AgBS2 (001) (#15), 11.6 Å thick film by DFT (LDA) → calculated smallest direct gap 1.821 eV
Nb3Ru (Cmcm) by MS-B86bl → density of states within about 0.2 eV of the Fermi level 0.591 states/eV per atom
intermetallic Ti5MnIr6 (#71), Pd_Ir (13-fold site), 1 out of 12 by vdW-DF-cx → density of states within about 0.4 eV of the Fermi level 0.756 states/eV per atom, spin polarisation near the Fermi level -12.39 %, net spin moment of the cell 4.47 μB, largest spin moment on one atom 2.939 μB
intermetallic VPt14Zn (#123), Au_Pt (site 1 of 5), 1 out of 28 by r2SCAN+rVV10 → substitution energy 0.0 eV
yttrium tin telluride (Y5SnTe4) (#87), neutral V_Y (next to 2 Sn and 4 Te), 30-atom supercell, referenced to the pure elements by DFT-HSE06 (remark: doubtful: it includes the strain energy of another functional's geometry) → defect formation energy 1.7 eV
intermetallic Zr2TiRh3 (001) (#71), 21.9 Å thick film by DFT-PBEsol → density of states within about 0.2 eV of the Fermi level 0.540 states/eV per atom
Sc2IrAl (Fm-3m), Ta substituting for Sc, 1 in 16 by GAM → density of states within about 0.4 eV of the Fermi level 0.536 states/eV per atom
BaSrTa2N2O4 (#8) by DFT-HSE06 (remark: doubtful) → onset of strong absorption (10 per μm) 2.877 eV, reflectance at 589 nm 19.00 %, refractive index at 589 nm 2.514, extinction coefficient at 589 nm 0.259, refractive index at 193 nm 2.266, extinction coefficient at 193 nm 0.977
BaPt4In (F-43m), neutral Pt vacancy, 24-atom cell by DFT-r2SCAN → density of states within about 0.4 eV of the Fermi level 0.400 states/eV per atom
Ge5Si9C2 (#8), Ga_Si (site 6 of 9), 1 out of 27 by PET-MAD-S 1.6 (machine-learned potential) → substitution energy 0.4 eV
InGaPSb (#25), neutral V_Ga (next to 2 P and 2 Sb), 32-atom supercell, referenced to the pure elements by DFT-PBEsol (remark: doubtful) → defect formation energy 2.0 eV
In5SbP2S3 (#25) by DFT-r2SCAN → onset of strong absorption (10 per μm) 2.456 eV, reflectance at 589 nm 28.02 %, refractive index at 589 nm 3.217, extinction coefficient at 589 nm 0.306, refractive index at 193 nm 1.514, extinction coefficient at 193 nm 2.093
Pt3Sn2SeS9 (#8), sheet, 2-layer slab by HSE06+D3(BJ) (remark: doubtful) → ionization energy 6.5 eV
barium bismuth niobium oxide (Ba2BiNbO6) (#87), neutral V_Nb, supercell size: 40 atoms by DFT-HSE06 → calculated widest gap near the Fermi level 0.982 eV; vs measured: Ba2BiNbO6 (double perovskite, R-3): band gap = 2.8 eV (film, 300 K, UV-vis-NIR absorption)
Ti3NbRu3Co (Amm2), neutral Co vacancy, 32-atom cell, from the pure elements by DFT-PBEsol → defect formation energy 1.4 eV
CsScCdCl6 (P312) by DFT-r2SCAN → volume 34 Å³/atom
sodium silver thallium fluoride (Na2AgTlF6) (#146), neutral V_Tl, supercell size: 40 atoms by GW (G₀W₀@r2SCAN) → calculated widest gap near the Fermi level 3.534 eV, calculated gap between filled and empty levels 3.534 eV
yttrium ruthenium germanide (Y3Ru2Ge4) (#12), (010) face, 6.4 Å thick film by DFT-r2SCAN → surface energy 1.6 J/m2
Cs4MgP2 (R-3m) by DFT-r2SCAN → bulk modulus 13 GPa
Al3PAs2 (P63mc), (10-10) surface, 6.9 Å film by DFT-HSE06 → ionization energy 5.9 eV
LiCuAg2ZrSe4 (#111) by DFT-HSE06 → calculated band gap 2.3 eV
Pb3Sn2Se4Te (#8), In_Pb (site 1 of 3), 1 out of 9 by DFT-HSE06 (remark: doubtful: the cells may differ in a second way, such as a distortion that only some of them made, so their differences needn't come from the stated change) → calculated widest gap near the Fermi level 0.382 eV
PdB11Si4 (#1), near configuration by DFT-PBEsol (remark: doubtful: the reference from which the result counts may be unsound) → interaction energy of the pair (negative for attraction) -4.166 eV
intermetallic HfTiCu3 (100) (#129), 7.9 Å thick film by DFT (LDA) → density of states within about 0.2 eV of the Fermi level 0.793 states/eV per atom